PbCdI4 (space group P3m1), +2.4% equibiaxial strain in (0001) by PBE+D3(BJ) → a 4.475 Å, unit-cell edge length c 13.67 Å, density 5.795 g/cm^3, average nearest-neighbor distance 3.141 Å, shortest Pb–X distance (X in the first shell) 3.228 Å, d_max from Pb to its first coordination shell 3.229 Å
Ge2SiN4 (space group Cc), +0.75% equibiaxial strain in (001) by DFT-PBEsol → mean biaxial stress (tension positive) 3.359 GPa
PdAuSn8 (space group C222) by DFT-PBE (remark: doubtful) → D(E) averaged from about 0.2 eV below to about 0.2 eV above E_F 0.440 states/eV per atom
o-lithium manganese dioxide by DFT (r2SCAN) → a 2.798 Å, lattice constant b 4.557 Å, unit-cell edge length c 5.708 Å, density 4.283 g/cm^3, average nearest-neighbor distance 1.944 Å, shortest O–X distance (X in the first shell) 1.898 Å [experiment: a = 2.806, b = 4.55, c = 5.747 Å (diffraction, on the paper's own axes), density 4.2 g/cm³ (orthorhombic)]